{"compound": "HfZr2", "space_group": "P6/mmm", "system": "(10-10) surface, 12.9 Å film", "method": "rMS-RPBEl", "E_vac − E_F [eV]": 3.05}
{"compound": "KAuCdS₂", "space_group": "P2/c, no. 13", "system": "(010) surface plane, d_slab = 16.0 Å", "method": "PBEsol", "E_vac − E_CBM [eV]": 2.92}
{"compound": "TaRh₃", "space_group": "R3̄m, no. 166", "system": "(0001) surface plane, d_slab = 17.7 Å", "method": "r²SCAN", "density of states within about 0.2 eV of the Fermi energy [states/eV per atom]": 0.766}
{"compound": "InSb-IV", "space_group": "Cmcm", "system": "Li substituting for In (site 1 of 2), 1 in 12", "method": "HISS", "density of states within about 0.4 eV of the Fermi energy [states/eV per atom]": 0.264}
{"compound": "Rb₂ZnPo₂", "space_group": "Ibam, no. 72", "system": "gallium atom occupying a zinc lattice site, substituted fraction x = 1/6", "method": "r2SCAN+rVV10", "remark": "doubtful: it includes the strain energy of another functional's geometry", "substitution energy [eV]": 0.82}
{"compound": "Pb₂TeO₅", "space_group": "C2/m, no. 12", "method": "PBEsol", "average electron effective mass [m_e]": 0.61}
{"compound": "WMoS₂Te₂", "system": "freestanding sheet", "method": "PBEsol", "remark": "doubtful", "E_vac − E_CBM [eV]": 3.27}
{"compound": "Mg2YNi", "space_group": "Cmcm", "system": "(001) surface, 12.3 Å film", "method": "PBEsol", "density of states within about 0.2 eV of the Fermi energy [states/eV per atom]": 0.577}
{"compound": "rocksalt CeSb", "method": "r²SCAN", "calculated band gap E_g [eV]": 0.00, "experimental value": "band gap = 0 eV (a metal, no gap)"}
{"compound": "periclase (MgO)", "system": "hafnium atom occupying a magnesium lattice site, substituted fraction x = 1/27", "method": "r²SCAN", "substitution energy [eV]": 5.00}
{"compound": "HfSiO4", "space_group": "I41/amd", "method": "OFR2", "volume per atom [Å^3/atom]": 10.7, "experimental value": "volume = 10.73 Å³/atom (diffraction)"}
{"compound": "Ga₆Sn", "space_group": "P4/nbm, no. 125", "method": "HSE06", "remark": "doubtful: it includes the strain energy of another functional's geometry", "formation energy per atom [eV atom⁻¹]": 0.08}
{"compound": "AgAuAl", "space_group": "Fmm2", "method": "PBEsol", "volume per atom [Å^3/atom]": 16.1}
{"compound": "Au3Ag7Zn", "space_group": "P3", "system": "neutral Au interstitial, 33-atom cell", "method": "LDA", "remark": "doubtful", "density of states within about 0.4 eV of the Fermi energy [states/eV per atom]": 0.250}
{"compound": "Ge₂C₃", "space_group": "Cm, no. 8", "method": "MACE-MPA-0 (machine-learned potential)", "volume per atom [Å^3/atom]": 11.1}
{"compound": "TlIO₃", "space_group": "R3m, no. 160", "system": "neutral antisite iodine on the thallium sublattice, 45-site supercell, all Δμ = 0 relative to the elemental phases", "method": "PBEsol", "ΔE_f [eV]": 3.17}
{"compound": "VSiSb", "space_group": "P4/nmm, no. 129", "system": "neutral vanadium vacancy, 24-site supercell, all Δμ = 0 relative to the elemental phases", "method": "r²SCAN", "ΔE_f [eV]": 2.49}
{"compound": "KNaS", "space_group": "P4/nmm, no. 129", "system": "neutral potassium vacancy, 24-atom supercell", "method": "r²SCAN", "average outward relaxation of the first-neighbor shell around the defect [Å]": -0.002, "largest host-atom relaxation distance [Å]": 0.152}
{"compound": "Fe₅Ga", "space_group": "Cmmm, no. 65", "system": "(100) surface plane, d_slab = 5.9 Å", "method": "r²SCAN", "density of states within about 0.2 eV of the Fermi energy [states/eV per atom]": 0.671, "degree of spin polarisation around E_F [%]": -46.34, "maximum local spin moment [Bohr magnetons]": 3.020}
{"compound": "YCoRuGe₂", "space_group": "I4̄m2, no. 119", "system": "(100) surface plane, d_slab = 4.0 Å", "method": "rev-vdW-DF2", "density of states within about 0.2 eV of the Fermi energy [states/eV per atom]": 0.931, "degree of spin polarisation around E_F [%]": -29.99}
{"compound": "NiAgCu₂Al₆", "space_group": "Cm, no. 8", "method": "PET-OMat-S (machine-learned potential)", "bulk modulus B_0 [GPa]": 103}
{"compound": "IrCo₄Cu₃Al₈", "space_group": "Pmm2, no. 25", "system": "palladium atom occupying a copper lattice site (next to 8 Al, 5 Cu and 1 Ir), substituted fraction x = 1/6", "method": "PBEsol", "a-axis lattice constant [Å]": 2.877, "lattice constant b [Å]": 5.757, "cell length c [Å]": 11.80, "mean dopant-site bond length (CN = 14) [Å]": 2.753, "volumetric strain based on volume per atom [%]": 0.733}
{"compound": "La₅AuSn₂", "space_group": "Pbam, no. 55", "method": "r²SCAN", "volume per atom [Å^3/atom]": 33.2}
{"compound": "Y2PtSi", "space_group": "Amm2", "system": "neutral Pt vacancy, 24-atom cell", "method": "r²SCAN", "density of states within about 0.4 eV of the Fermi energy [states/eV per atom]": 0.531}